First-principles data

We ran r2SCAN on Tl2AgCuTe4 (I-4, no. 82) and found that its volume is 33.4 Å³/atom.
We ran PBEsol on Pb2MnVO6 (P21/m) and found that its volume is 14.7 Å³/atom.
We ran r2SCAN on PbScO(BO3) (P21/m, no. 11) and found that its volume is 12.9 Å³/atom.
When NiMn8Cl18 (P-3m1, no. 164) is calculated with r²SCAN+U, the volume is 22.6 Å³/atom.
We ran r²SCAN+rVV10 on PbCu2Br6 (P21, no. 4) and found that its volume is 28.3 Å³/atom.
When K2Ni3S4 (Fddd, no. 70) is calculated with r2SCAN, the volume is 20.8 Å³/atom. In the lab, K2Ni3S4 (Fddd) shows a volume of 20.80 Å³/atom (diffraction).
When Ba2La2Rh7 (P-3m1, no. 164) is calculated with r2SCAN, the volume is 22.1 Å³/atom.
We ran r2SCAN on K3PrS3 (R3c, no. 161) and found that its volume is 27.9 Å³/atom.
We ran r2SCAN on Cs2BeTi3O8 (P-4m2) and found that its volume is 19.5 Å³/atom.
When CsBiBr6 (R-3) is calculated with r²SCAN+rVV10, the volume is 34.4 Å³/atom.
We ran optB86b-vdW on IrO2H (Pnnm, no. 58) and found that its volume is 8.5 Å³/atom.
We ran HSEsol on AgCuB2Se4 (I-4, no. 82) and found that its volume is 17.6 Å³/atom.
We ran r2SCAN on MgAuGa (P-62m, no. 189) (treated as non-magnetic) and found that its volume is 17.7 Å³/atom. Experiment gives MgAuGa (P-62m) a volume of 17.62 Å³/atom (296 K, diffraction).
We ran r2SCAN on Ta3Rh2IrSn3 (Imm2, no. 44) and found that its volume is 19.6 Å³/atom.
When Ti4Ga (I4/m, no. 87) is calculated with r2SCAN, the volume is 16.6 Å³/atom.
We ran r²SCAN+rVV10 on Cs2BaCdSb2 (Pmc21, no. 26) and found that its volume is 39.0 Å³/atom.